Compound  Space group  System  Theory  Remark  Result  measured
rhombohedral In$_7$P$_2$As$_2$Sb$_3$  R3m  +1.2% [0001] uniaxial strain  DFT (r2SCAN)  -  a 4.403 Å; c lattice constant 76.77 Å; density ρ 5.337 g/cm^3; average nearest-neighbor distance 2.667 Å; shortest P–neighbor distance in the first coordination shell 2.573 Å; maximum first-shell bond length around phosphorus 2.656 Å  -
Ni2CuSn  I4/mmm  +1% biaxial strain in the (001) plane  PET-MAD-S 1.6 (machine-learned potential)  -  volume per atom 13 A^3/atom  unstrained Ni2CuSn (Fm-3m): volume 13.05 Å³/atom (diffraction)
trigonal ScHf$_3$O$_2$S$_2$  P3m1  -  DFT (PBEsol)  -  electronic density of states near the Fermi level (within about 0.2 eV) 0.593 states/eV per atom; G$_{VRH}$ 84.09 GPa; Hill-averaged Young's modulus 217.7 GPa; second-order elastic constant C$_{11}$ 274.4 GPa; second-order elastic constant C$_{12}$ 104.0 GPa; second-order elastic constant C$_{13}$ 142.9 GPa  -
trigonal Zr$_3$C$_2$N  P$\bar{3}$m1  -  rev-vdW-DF2  doubtful: it includes the strain energy of another functional's geometry  heat of formation -1.4 eV per atom  -